First-principles data

PbCdSe2 [Pmmn]
functional: rev-vdW-DF2
density: 6.762 g/cm³
mean distance to the nearest neighbour: 2.776 Å
lattice constant a: 4.368 Å
lattice constant b: 4.454 Å
lattice constant c: 12.05 Å
mean distance from the Cd site to its 4 nearest neighbours: 2.741 Å

CdIn7 [Fm-3m]
functional: TPSS
energy of formation: 0.01 eV per atom

AlCoRuZr [F4̄3m]
functional: PBEsol+DMFT
largest lasting moment of a d shell in the paramagnet: 0.081 μB
largest instantaneous moment of a d shell: 1.414 μB
mass enhancement of the quasiparticles: 1.254

As2S2Se [R3m], -1% biaxial strain in the (0001) plane
functional: HLE17
mean electron mass: 0.24 electron masses

BiPt₁₆As [C2/m]
functional: DFT (PBEsol)
bulk modulus: 247 GPa

ZrAl3-type InPd₃ [I4/mmm], uniaxial strain ε = +1% along [001]
functional: DFT (r2SCAN)
volume: 16.1 Å³ per atom

SmSF [P4/nmm], at 8 GPa
functional: MACE-MPA-0 (machine-learned potential)
volume: 16.5 Å³ per atom
experimental value: SmSF (P4/nmm) at ambient pressure: volume 17.18 Å³/atom (diffraction)

Na3VTe4 [I-43m]
functional: PET-OMAD-S (machine-learned potential)
shear modulus (Hill average): 4.43 GPa
Young's modulus (Hill average): 12.29 GPa
elastic constant C11: 26.42 GPa
elastic constant C12: 13.89 GPa
elastic constant C44: 3.51 GPa
Poisson's ratio (Hill average): 0.387

GeBiTe₃ [P3̄1m]
functional: MACE-MPA-0+D3(BJ) (machine-learned potential)
energy of formation: -0.16 eV per atom

Au₅CaSi₂ [Immm], uniaxial strain ε = +0.5% along [010]
functional: DFT (r2SCAN)
volume: 19.1 Å³ per atom

WLiNaO₄ [I4̄]
functional: DFT (PBEsol)
shear modulus (Hill average): 8.09 GPa
Young's modulus (Hill average): 22.29 GPa
elastic constant C11: 39.27 GPa
elastic constant C12: 23.58 GPa
elastic constant C13: 28.28 GPa

AlCu₂Nb [P4/mmm]
functional: OFR2
volume: 13.6 Å³ per atom

Ru6Al4SiGe [C2/m], +1% uniaxial strain along [100]
functional: TM
volume: 13.1 Å³ per atom

Cu₃Ti [Pm3̄m]
functional: EAM (force field)
lowest optical phonon at the zone centre (negative if imaginary): 143.3 cm⁻¹

HfPtTe4 [C2/m]
functional: GAM
calculated band gap: 0.00 eV

Rh₅Os₄ [I4/mmm], same cell size and shape as Os₄Pt₅
functional: PET-OMat-S (machine-learned potential)
bulk modulus: 224 GPa

Al₂Co₂Si [P3̄m1]
functional: hybrid DFT (HSE06)
bulk modulus: 180 GPa

C₇H₃F₂As [P2₁/m]
functional: rVV10
volume: 13.1 Å³ per atom

VMo₃S₈ [P6̄m2]
functional: rev-vdW-DF2
volume: 17.6 Å³ per atom

CoK₂Te₂ [Ibam], AFM stacking of FM (010) layers
functional: DFT (PBEsol)
density of states within about 0.4 eV of the Fermi level: 0.756 states/eV per atom
largest spin moment on one atom: 1.959 μB
energy relative to the ferromagnetic start: -17.08 meV per Co atom

thallium monotelluride [I4/mcm]
functional: DFT (PBEsol)
volume: 31.4 Å³ per atom
experimental value: TlTe (P42/nmc): volume 31.97 Å³/atom (diffraction)

C₇H₄Cl₂O [P2₁], at 4 GPa
functional: DFT (LDA)
calculated smallest direct gap: 2.245 eV

Al₃PdMn₂ [P4/mmm], AFM stacking of FM (100) layers
functional: MS-PBEl
net moment: 0.00 μB per atom

ZrNbCN [Pmma], -0.5% biaxial strain in the (001) plane
functional: SevenNet-0 (machine-learned potential)
energy relative to the unstrained cell: 0.831 meV/atom
mean in-plane stress, positive in tension: -2.228 GPa

CoIr₄Ru₃ [Amm2], uniaxial strain ε = -1.5% along [100]
functional: DFT (r2SCAN)
lattice constant a: 3.727 Å
lattice constant b: 7.613 Å
lattice constant c: 7.593 Å
density: 17.43 g/cm³
mean distance to the nearest neighbour: 2.633 Å
shortest distance from Co to its first shell of neighbours: 2.619 Å

Bi₄Sc₅Se [Immm]
functional: DFT (r2SCAN)
volume: 25.9 Å³ per atom

CuTiSc₂ [P4/mmm], uniaxial strain ε = -1% along [001]
functional: DFT (LDA)
density of states within about 0.2 eV of the Fermi level: 1.184 states/eV per atom
mean Fermi velocity: 2.391 10⁵ m/s

β-Y₂NCl₃
functional: PET-OMAD-S (machine-learned potential)
volume: 22.1 Å³ per atom
experimental value: volume 21.86 Å³/atom (diffraction)

LuHI₂ [P6₃/mmc], uniaxial strain ε = -0.8% along [112̄0]
functional: rev-vdW-DF2
energy relative to the unstrained cell: 0.445 meV/atom
uniaxial stress, positive in tension: -0.673 GPa

Cd2HgTe3 [P3m1]
functional: DFT (PBEsol)
shear modulus (Hill average): 13.58 GPa
Young's modulus (Hill average): 36.74 GPa
elastic constant C11: 63.59 GPa
elastic constant C12: 32.77 GPa
elastic constant C13: 28.46 GPa
elastic constant C33: 67.05 GPa

Ga₅NiSc [P4/mmm]
functional: optB86b-vdW
energy of formation: -0.46 eV per atom

AlW₄Ta₅ [P4/mmm]
functional: r²SCAN+D3(BJ)-ATM
energy of formation: -0.13 eV per atom